Computed values

At the PBEsol level, rock-salt RbI shows a B_0 of 11 GPa. Measurements on it find a bulk modulus of 10.49 GPa (298 K, isothermal).

According to vdW-DF-C09, NaNCO [#160] has a heat of formation of -1.09 eV atom⁻¹. As measured, it has a formation enthalpy of -405 kJ/mol (298.15 K, critically evaluated thermochemical data).

According to LDA, CaF2-type CoSi2 (+2% [110] uniaxial strain) has a calculated band gap E_g of 0.00 eV.

According to LDA, MgAgAs-type ScAuSn has a volume per atom of 21.4 Å^3/atom. When it is measured, the volume is 22.04 Å³/atom (diffraction).

According to PET-OMAD-S (machine-learned potential), GaAlAs2 [P3m1] (+3.6% uniaxial strain along [0001], other dimensions held) has an E_strain of 12.36 meV/atom and a uniaxial stress σ (positive in tension) of 4.621 GPa.

At the PBEsol level, TiW2N3 [P-6m2] shows a lattice parameter along the a axis of 2.851 Å, a unit cell dimension c of 8.392 Å, a density of 12.86 g/cm3 and a mean distance to the closest neighbouring atom of 2.145 Å.

According to PET-OMAD-S (machine-learned potential), rock-salt YS [#225] has a volume per atom of 20.3 Å^3/atom. Measurements on it find a volume of 20.65 Å³/atom (diffraction).

According to MACE-MPA-0 (machine-learned potential), zinc-blende SiC (-2.4% [110] uniaxial strain) has an E_strain of 7.823 meV/atom and a uniaxial stress σ (positive in tension) of -9.998 GPa.

At the LDA level, wurtzite GaN ((0001)-plane biaxial strain: -2.25%) shows a calculated E_g^dir of 2.225 eV. When unstrained GaN (P63mc) is measured, the band gap is 3.4 eV (bulk).

According to PBEsol, CoAl3 [#123] has a D(E) averaged from about 0.2 eV below to about 0.2 eV above E_F of 0.445 states/eV per atom, a mean magnitude of the group velocity on the Fermi surface of 5.753 10⁵ m/s, a G_VRH of 33.70 GPa, a VRH-averaged elastic modulus E of 91.94 GPa, a c11 of 227.4 GPa and a c12 of 72.54 GPa.

According to PET-OMat-S (machine-learned potential), sphalerite ZnSe (-0.8% [001] uniaxial strain) has a directionally averaged lattice thermal conductivity κ_L at 300 K of 15.75 W/mK, a phonon thermal conductivity perpendicular to the c-axis at 300 K of 15.70 W/mK, a κ_L along the c axis at 300 K of 15.86 W/mK and an isotopically pure lattice thermal conductivity κ_pure at 300 K, averaged over x, y and z of 16.57 W/mK. Measurements on unstrained ZnSe (F-43m) find a thermal conductivity of 19 W/(m K) (300 K) and a thermal conductivity of 18 W/(m K) (300 K, CVD material).

At the PBE level, B2 CaTl shows a c44 of 25.36 GPa, a Poisson's ratio (Voigt–Reuss–Hill average) of 0.254, a longitudinal sound speed in the polycrystalline material of 2.851 km/s, a speed of sound (shear waves, polycrystal) of 1.637 km/s and a Debye temperature (elastic) of 174.3 K.